Computed values

HfZr3Se6Te2 (P3m1) (+1.5% (0001) biaxial strain, out-of-plane dimension fixed) was studied in rev-vdW-DF2, where its density of states within about 0.4 eV of the Fermi energy equals 0.238 states/eV per atom.

Within r²SCAN, ScTiFe4 intermetallic (F-43m) (remark: doubtful) is found to have a density of states within about 0.4 eV of the Fermi energy of 0.423 states/eV per atom, a spin polarisation of the electronic states near the Fermi level of -6.61 % and a highest spin moment of any atom of 2.539 Bohr magnetons.

Ni3Fe intermetallic (I4/mmm) was studied in r²SCAN, where its density of states within about 0.4 eV of the Fermi energy equals 0.759 states/eV per atom, its spin polarisation of the electronic states near the Fermi level equals -62.15 %, its frequency of the highest optical mode at Γ in the computed cell equals 287.6 1/cm and its highest spin moment of any atom equals 3.135 Bohr magnetons. In experiments on Ni3Fe (Pm-3m), the ordered moment is 2.75 μB (for Fe, neutron diffraction).

Ti2WMoS2Se6 (Pmm2) was studied in HISS+SOC, where its density of states within about 0.4 eV of the Fermi energy equals 0.230 states/eV per atom.

Within AM05, ordered TiSi0.75Ge0.25 (Cm) is found to have a density of states within about 0.4 eV of the Fermi energy of 0.485 states/eV per atom.

YCu4Zn2 (I4/mmm) was studied in HSE06, where its density of states within about 0.4 eV of the Fermi energy equals 0.365 states/eV per atom.

V6Mo3MnCr2 intermetallic (Cmmm) was studied in SCAN+rVV10, where its density of states within about 0.4 eV of the Fermi energy equals 0.752 states/eV per atom.

Pd4InGaAl4 intermetallic (C2/m) was studied in HSE12s, where its density of states within about 0.4 eV of the Fermi energy equals 0.224 states/eV per atom.

Within LDA, the barium strontium nickel silicide BaSr3Ni4Si4 (I4mm) (+1.5% equibiaxial strain in (100)) is found to have a density of states within about 0.4 eV of the Fermi energy of 0.700 states/eV per atom.

LaYBi intermetallic (Fmmm) was studied in PBEsol, where its density of states within about 0.4 eV of the Fermi energy equals 0.971 states/eV per atom.

Within rev-vdW-DF2, the tungsten carbide W2C (I4/mcm) is found to have a density of states within about 0.4 eV of the Fermi energy of 0.517 states/eV per atom.

Ba2Te2SeS3 (Fmm2) was studied in HSE06, where its density of states within about 0.4 eV of the Fermi energy equals 0.089 states/eV per atom and its frequency of the highest optical mode at Γ in the computed cell equals 253.5 1/cm.

VW2S4 (C2/m) was studied in PBEsol, where its density of states within about 0.4 eV of the Fermi energy equals 0.629 states/eV per atom, its spin polarisation of the electronic states near the Fermi level equals 0.79 %, its G_Hill equals 86.04 GPa, its VRH Young's modulus equals 209.3 GPa, its frequency of the highest optical mode at Γ in the computed cell equals 401.4 1/cm and its highest spin moment of any atom equals 0.212 Bohr magnetons.

Nb8Ni3Ru (C2/m) (-2% biaxial strain in the (001) plane) was studied in optB88-vdW, where its density of states within about 0.4 eV of the Fermi energy equals 0.997 states/eV per atom.

Within HSE06, the iridium boride IrB2 (Pmmn) is found to have a density of states within about 0.4 eV of the Fermi energy of 0.215 states/eV per atom.

Within HSE06, ordered Ta2.5Nb0.5Si2 (P4/m) is found to have a density of states within about 0.4 eV of the Fermi energy of 0.420 states/eV per atom, a frequency of the highest optical mode at Γ in the computed cell of 482.1 1/cm and a ΔE_mix vs. P4/mbm Nb3Si2 and P4/mbm Ta3Si2 of 7.075 meV atom⁻¹.

Within r2SCAN+rVV10, ordered Hf0.2Ti0.8Se2 (P-3m1) is found to have a density of states within about 0.4 eV of the Fermi energy of 0.274 states/eV per atom.

Zr8CuRuRh2 intermetallic (I4/mmm) was studied in r2SCAN+SOC, where its density of states within about 0.4 eV of the Fermi energy equals 0.738 states/eV per atom.

Within PBEsol, the calcium lanthanum ruthenium phosphide CaLaRu4P4 (Cmmm) (remark: doubtful: it relaxed to a cell whose proportions differ from the given one's by over 8%) is found to have a density of states within about 0.4 eV of the Fermi energy of 0.368 states/eV per atom, a G_Hill of 87.52 GPa, a VRH Young's modulus of 212.5 GPa, a frequency of the highest optical mode at Γ in the computed cell of 401.3 1/cm, a ΔE_mix vs. I4/mmm CaRu2P2 and I4/mmm LaRu2P2 of 4.314 meV atom⁻¹ and a Poisson's ratio ν_H in the Hill approximation of 0.214.

Y5B (C2/m) was studied in HSE06 (remark: doubtful: it relaxed to a cell whose proportions differ from the given one's by over 8%), where its density of states within about 0.4 eV of the Fermi energy equals 1.115 states/eV per atom.

TaMnIrRh intermetallic (Pmmm) was studied in HSE06 (remark: doubtful: it relaxed to a cell whose proportions differ from the given one's by over 8%), where its density of states within about 0.4 eV of the Fermi energy equals 0.327 states/eV per atom, its spin polarisation of the electronic states near the Fermi level equals -66.25 %, its highest spin moment of any atom equals 4.136 Bohr magnetons and its ΔE_mix vs. P4/mmm TaMnIr2 and P4/mmm TaMnRh2 equals -5.353 meV atom⁻¹.

NbRhBi intermetallic (F-43m) was studied in HSE06, where its density of states within about 0.4 eV of the Fermi energy equals 0.614 states/eV per atom, its spin polarisation of the electronic states near the Fermi level equals 85.59 % and its highest spin moment of any atom equals 0.852 Bohr magnetons.

Sc3Ru2Rh intermetallic (P-3m1) was studied in LDA, where its density of states within about 0.4 eV of the Fermi energy equals 0.588 states/eV per atom and its ΔE_mix vs. Pm-3m ScRh and Pm-3m ScRu equals -24.67 meV atom⁻¹.

Within HSE06, the strontium manganese tin germanide Sr4Mn4Sn3Ge (I4mm) (remark: not the ground state) is found to have a density of states within about 0.4 eV of the Fermi energy of 0.266 states/eV per atom, a spin polarisation of the electronic states near the Fermi level of -33.46 % and a highest spin moment of any atom of 4.580 Bohr magnetons.